First-principles data

crystal, space group, case, theory, remark, result, lab value
CuSc5Se8, "F-43m, #216", -, HSE06 hybrid DFT, -, hole effective mass (harmonic mean over directions) 0.652 m_e, -
As4Hf3Ni4, "P1, #1", "tin on the arsenic site (site 1 of 4), substituted fraction x = 1/12", mBEEF, doubtful: it includes the strain energy of another functional's geometry, substitutional energy 1.20 eV, -
Mo8NbW3(010) slab, "Cmmm, #65", film 14.1 angstroms in thickness, r2SCAN meta-GGA, -, work function Φ 4.06 eV, -
CdCsLiO2(010) slab, "P-1, #2", film 5.6 angstroms in thickness, SCAN+rVV10, doubtful: it includes the strain energy of another functional's geometry, γ_surf 0.67 J m-2, -
CaGe2MnRu(100) slab, "I-4m2, #119", film 4.0 angstroms in thickness, HSE06 hybrid DFT, -, work function Φ 3.73 eV, -
zero-dimensional perovskite Cs4PbBr6, R-3c, -, HSE06 hybrid DFT, -, cell parameter a 13.98 angstrom; lattice constant c 17.48 angstrom, "a = 13.722, c = 17.299 Å (293 K, diffraction)"
Ge2MgSb7Te14, "P3m1, #156", intermediate pair configuration, r2SCAN+rVV10, doubtful: the reference from which the result counts may be unsound, defect pairing energy (negative when pairing is favourable) 0.104 eV, -
Ag2Ca3Ge4, "C2/m, #12", -, r2SCAN meta-GGA, "doubtful: the k-mesh, or the interpolation on it, may be too coarse", density of states within about 0.4 eV of the Fermi energy 0.344 states/eV per atom, -
rhombohedral ClOY, -, "nitrogen on the oxygen site, substituted fraction x = 1/8", DD-RSH-CAM, doubtful, theoretical largest spacing between adjacent energy levels near the Fermi level 4.482 eV, -
CsNaS2Zn(100) slab, "C2/c, #15", film 10.0 angstroms in thickness, HSE06 hybrid DFT, -, theoretical lowest direct bandgap 2.547 eV, -
Bi2F12Mg, "P-1, #2", -, PET-MAD-S 1.6+D3(BJ) (machine-learned potential), -, enthalpy of formation -2.39 eV per atom, -
ordered W0.25Mo0.75SeTe, -, "neutral antisite molybdenum on the selenium sublattice (site 3 of 4) in a sheet, calculated in a cell of 72 atoms", DFT-LDA, doubtful, theoretical largest spacing between adjacent energy levels near the Fermi level 0.609 eV, -
Cd4Mg2S3Se3, "P3m1, #156", "neutral oxygen interstitial defect, 36-atom simulation cell, with respect to the elemental phases", r2SCAN meta-GGA, -, E_f -0.37 eV, -
ordered Cd0.25Hg0.75Se, "Pmn2_1, #31", "tellurium on the selenium site (site 1 of 3), substituted fraction x = 1/16", rSCAN, doubtful: it includes the strain energy of another functional's geometry, substitutional energy 0.24 eV, -
ordered Cs1.5K0.5AuP, "Pm, #6", -, DFT (PBEsol), -, electron band mass 0.38 m_e, -
ordered Mg0.4Cd0.2Zn0.4S, "I-4m2, #119", -, HSE06 hybrid DFT, -, volume 22.1 A^3/atom, -
Ag2BaGeSe4, "I222, #23", "bismuth on the selenium site, substituted fraction x = 1/16", HSE06 hybrid DFT, -, theoretical largest spacing between adjacent energy levels near the Fermi level 0.744 eV; theoretical gap between the highest occupied and lowest unoccupied levels 0.000 eV, "undoped Ag2BaGeSe4 (orthorhombic, I222): band gap = 1.57 eV"
Ag3Mg2RhSc2, "I4/mmm, #139", -, HSE06 hybrid DFT, -, theoretical bandgap 0.00 eV, -
Ir9PtW2, "P4/mmm, #123", -, HSE06 hybrid DFT, -, density of states within about 0.4 eV of the Fermi energy 0.438 states/eV per atom, -
Bi2Cl9Cs3(10-11) slab, "P321, #150", film 10.8 angstroms in thickness, r2SCAN meta-GGA, -, IP 6.51 eV, -
Ti5Rh3, Im-3m, "Co substituting for Rh, 1 in 12", DFT (PBEsol), -, substitutional energy 0.99 eV, -
Al3Cu2NiY3(10-10) slab, "P-62m, #189", film 18.0 angstroms in thickness, r2SCAN meta-GGA, -, density of states within about 0.2 eV of the Fermi energy 0.771 states/eV per atom, -
ordered In0.6Ga0.4P0.2As0.8, "Cm, #8", -, r2SCAN meta-GGA, -, hole effective mass (harmonic mean over directions) 0.086 m_e, -
YZn2Ga2, Fmmm, -, r2SCAN meta-GGA, -, density of states within about 0.4 eV of the Fermi energy 0.242 states/eV per atom, -
ordered Ga0.2Al0.8N(110) slab, "I4/m, #87", film 18.3 angstroms in thickness, DFT (PBEsol), -, γ_surf 2.31 J m-2, -
GaIn2Mg6, "P-62m, #189", "neutral carbon interstitial defect, calculated in a cell of 27 atoms", r2SCAN meta-GGA, -, largest host-atom relaxation distance 0.635 angstrom, -
GaNi2V(100) slab, "I4/mmm, #139", film 3.9 angstroms in thickness, DFT (PBEsol), -, density of states within about 0.2 eV of the Fermi energy 0.815 states/eV per atom, -
Br2Sr2Te, "R-3m, #166", "neutral hydrogen interstitial defect, calculated in a cell of 35 atoms", r2SCAN+D3(BJ), -, largest host-atom relaxation distance 0.169 angstrom, -
HfMgO7Ti2, "C2, #5", "neutral lithium interstitial defect, 33-atom simulation cell, with respect to the elemental phases", r2SCAN meta-GGA, -, E_f -0.70 eV, -
In2N4ScY, "P2_1/m, #11", -, SevenNet-l3i5 (machine-learned potential), -, G_Hill 85.11 GPa; Young's modulus (Voigt–Reuss–Hill average) 217.2 GPa; isotropic Poisson ratio (VRH) 0.276; polycrystalline longitudinal sound velocity 6.437 km/s; S-wave velocity of the polycrystalline material 3.583 km/s; θD from elastic constants 503.5 K, -
chalcopyrite CdSnP2, I-42d, "Co substituting for Cd, 1 in 8", r2SCAN meta-GGA, -, net spin magnetization integrated over the cell 3 μB; maximum site-projected spin moment 2.219 μB, -
famatinite-type AsCu3Se4, -, "rhodium on the copper site (site 1 of 2), substituted fraction x = 1/12", TM, -, density of states within about 0.4 eV of the Fermi energy 0.403 states/eV per atom, -